DFT results

optB88-vdW predicts that B4 Sn1 Zn1 (Pmmm, #47) has an average volume per atom of 11.0 Å^3/atom.

PBEsol predicts that CeO (Fm-3m) has a Poisson's ratio (Voigt–Reuss–Hill average) of 0.277, a speed of sound (longitudinal, polycrystalline) of 5.707 km/s, a polycrystalline transverse sound velocity of 3.167 km/s and a Debye temperature from elastic wave velocities of 427.5 K.

LAK gives intermetallic ScAg$_{2}$Mg (Fm-3m, no. 225) (-3.6% isotropic strain within the (110) plane) a calculated energy band gap of 0.00 eV.

PBEsol gives iron nitride (Fe$_{2}$N) (P-31m, no. 162) a mass per unit volume of 7.646 g/cm^3, a mean NN distance of 1.894 Å, an a-axis lattice constant of 4.689 Å, a unit cell dimension c of 4.300 Å and a mean Fe-site bond distance (CN = 3) of 1.897 Å. In experiments on it, a = 4.787, c = 4.42 Å (diffraction). In experiments on Fe2N (phase not stated), the density is 7.08 g/cm³ (X-ray density).

PET-OMAD-S (machine-learned potential) predicts that Nb$_{3}$Ti$_{2}$CN$_{4}$ (Immm, no. 71) (+1.2% isotropic strain within the (010) plane) has an E$_{strained}$ − E$_{unstrained}$ of 5.737 meV atom⁻¹ and an average in-plane stress (tensile positive) of 7.231 GPa.

PBE gives Ru (Fm-3m, no. 225) a density of states within about 0.4 eV of the Fermi energy of 1.115 states/eV per atom.

HSE06 predicts that chalcopyrite InLiTe$_{2}$ (I-42d, no. 122) (+4.5% isotropic strain within the (001) plane) has a calculated energy band gap of 2.03 eV. In the lab, unstrained InLiTe2 (tetragonal, I-42d) shows a band gap of 1.5 eV (direct).

mBJ gives hafnium zirconium oxide (Hf$_{3}$ZrO$_{8}$) (P1, no. 1) (under +2.25% shear between [010] and [001]) (remark: doubtful: the differences between the cells may be largely numerical noise or rounding) a conduction-band effective mass of 1.82 m0.